monoclinic Ag$_2$Au$_7$Cu (C2, #5) by DFT (PBEsol) -> volume 16.4 Å³ per atom
tetragonal KBO$_2$ (I$\bar{4}$2d, #122) by rSCAN -> computed smallest direct gap 7.279 eV
cubic Sc$_4$CaSrO$_8$ (F$\bar{4}$3m, #216), (110) plane strained biaxially by +1.5% by DFT (PBEsol) -> lowest optical phonon at the zone centre (negative if imaginary) 148.3 cm⁻¹
monoclinic LuH$_2$S$_2$Cl (P2$_1$/m, #11) by r2SCAN meta-GGA (remark: doubtful) -> hole mass (harmonic mean over directions) 0.853 m_e
cubic ordered Ga$_{0.75}$Al$_{0.25}$ (Pm$\bar{3}$m, #221) by DFT (PBEsol) -> density of states within about 0.2 eV of the Fermi level 0.421 states/eV per atom, Drude plasma energy (mean over directions) 12.17 eV, resistivity times mean free path, ρλ (mean over directions) 5.310 10⁻¹⁶ Ω m²
rhombohedral PtPdH$_6$ (R$\bar{3}$, #148), (10$\bar{1}$0) plane strained biaxially by +1.6% by r2SCAN meta-GGA (remark: without LO-TO splitting) -> highest zone-center phonon frequency 2076 cm⁻¹
cubic Mo$_3$HfN$_4$ (Pm$\bar{3}$m, #221) by r2SCAN+D3(BJ) -> formation energy -0.63 eV per atom
trigonal SnIr$_2$MnSc$_2$ (P$\bar{3}$m1, #164) by v2-sregTM -> net magnetic moment 0.66 μB per atom
orthorhombic CoGe$_2$ (Cmce, #64), (100) plane strained biaxially by +3% by PET-MAD-S 1.6 (machine-learned potential) (remark: without LO-TO splitting) -> highest zone-center phonon frequency 260 cm⁻¹
ZrTa5 (P2/m) by SevenNet-l3i5 (machine-learned potential) -> volume 19.0 Å³ per atom
trigonal Re$_3$TaS$_4$Se$_4$ (P3m1, #156) by DFT-LDA -> net magnetic moment 0.00 μB per atom
orthorhombic Na$_3$H$_2$F (Immm, #71) by DFT (PBEsol) -> hole mass (harmonic mean over directions) 1.604 m_e, shear modulus (Hill average) 23.03 GPa, Young's modulus (Hill average) 55.14 GPa, Poisson's ratio (Hill average) 0.197, longitudinal speed of sound in a polycrystal 5.694 km/s
ZnYGaSn (Pmmm) by r2SCAN meta-GGA -> formation energy -0.46 eV per atom
cubic AlIrOsHf (F$\bar{4}$3m, #216) by DFT (PBEsol) -> bulk modulus 248 GPa
Ca3ZnAl3Ga2 (P-62m) by DFT (PBEsol) -> volume 20.7 Å³ per atom
rhombohedral Al$_4$In$_3$P$_4$As$_3$ (R3m, #160), at 2 GPa by r2SCAN+D4 -> volume 22.9 Å³ per atom
cubic Cu$_3$Ti (Pm$\bar{3}$m, #221) by PET-OMat-S (machine-learned potential) -> volume 13.3 Å³ per atom
hexagonal WV$_5$N$_6$ (P$\bar{6}$2m, #189) by r2SCAN meta-GGA -> density 8.197 g/cm³, mean distance to the nearest neighbour 2.073 Å, lattice constant a 4.783 Å, lattice constant c 5.342 Å, mean distance from W to its 6 nearest neighbours 2.100 Å, mean distance from V to its 6 nearest neighbours 2.076 Å
trigonal Ag$_2$Au$_2$CaBa (P$\bar{3}$m1, #164), at 2 GPa by DFT (PBEsol) (remark: without LO-TO splitting) -> highest zone-center phonon frequency 189 cm⁻¹
trigonal ordered GaP$_{0.5}$As$_{0.5}$ (P3m1, #156), [11$\bar{2}$0], [1$\bar{1}$00] shear strain component = +2.25% by WC -> computed band gap 0.67 eV [measured: unstrained GaP0.5As0.5 (alloy, F-43m): band gap = 2.0 eV (300 K)]
NbGa (Cmcm), -0.5% biaxial strain in the (010) plane by rSCAN -> mean Fermi velocity 4.622 10⁵ m/s
cubic AlFeCo$_2$ (Fm$\bar{3}$m, #225), (001) plane strained biaxially by -2% by DFT (PBEsol) -> lowest optical phonon at the zone centre (negative if imaginary) 247.1 cm⁻¹
trigonal Mo$_4$Si$_2$CN (P$\bar{3}$m1, #164) by r2SCAN meta-GGA (remark: without LO-TO splitting) -> highest zone-center phonon frequency 590 cm⁻¹
tetragonal Al$_2$GaZnCd (I4mm, #107) by PET-OMAD-S (machine-learned potential) -> shear modulus (Hill average) 13.03 GPa, Young's modulus (Hill average) 36.60 GPa, elastic constant C11 81.46 GPa, elastic constant C12 61.85 GPa, elastic constant C13 43.34 GPa, elastic constant C33 120.0 GPa